Computed values

compound & symmetry & functional & remark & V/N [Å3/atom] & observed \\
\hline
CdZn$_2$Te$_3$ & I$\bar{4}$m2, #119 & MACE-MPA-0 (machine-learned potential) & - & 32 & - \\
WMoN & P2/m, #10 & PBE & - & 12 & - \\
CuH$_2$ & P4$_2$/mnm, #136 & PET-MAD-S 1.6 (machine-learned potential) & - & 7 & - \\
Sr2TiSnO6 & Fm-3m & LDA & - & 12 & - \\
CsC$_8$ & P6/mmm, #191 & PBEsol & - & 14 & - \\
natisite-type Li$_2$TiSiO$_5$ & - & PBEsol & - & 10 & - \\
Pb2HfSnO6 & Pmm2 & PBE & - & 14 & - \\
HfGa$_2$ & I4$_1$/amd, #141 & PBEsol & - & 17 & volume = 17.36 Å³/atom (diffraction) \\
GaS & R$\bar{3}$m, #166 & rVV10 & - & 22 & GaS (P63/mmc): volume = 21.57 Å³/atom (diffraction) \\
FeSb & P63/mmc & PBE & - & 18 & - \\
Tl$_3$AsSeS$_2$ & Cm, #8 & PBEsol & - & 26 & - \\
ordered PbZr$_{0.5}$Hf$_{0.5}$O$_3$ & P4mm, #99 & PBE & - & 15 & - \\
ordered Si$_{0.75}$Ge$_{0.25}$O$_2$ & C2, #5 & PBE & - & 15 & - \\
ordered InSb$_{0.25}$As$_{0.75}$ & P$\bar{4}$3m, #215 & PBE & - & 31 & - \\
CrCoCu & Imm2, #44 & PBEsol & - & 11 & - \\
ZrNiGe$_2$ & Pmn2$_1$, #31 & SevenNet-0 (machine-learned potential) & - & 17 & - \\
GdY & P$\bar{6}$m2, #187 & PBEsol & - & 31 & - \\
Cd3ZnTe4 & P-43m & SevenNet-0 (machine-learned potential) & - & 35 & - \\
La2Ag4MgIn & P4/mmm & PET-MAD-S 1.6 (machine-learned potential) & - & 23 & - \\
ordered GaSb$_{0.25}$P$_{0.75}$ & P$\bar{4}$3m, #215 & PET-MAD-S 1.6 (machine-learned potential) & - & 22 & - \\
ordered Ba$_{0.5}$Sr$_{0.5}$TiO$_3$ & R3m, #160 & rigid-ion Morse (force field) & doubtful & 12 & - \\
3R-MoSSe & - & PBE+D3(BJ) & - & 18 & - \\
ScInGe$_2$O$_7$ & C2, #5 & PBE & - & 13 & - \\
ordered WS$_{1.5}$Se$_{0.5}$ & Cm, #8 & PBE+D3(BJ) & - & 18 & - \\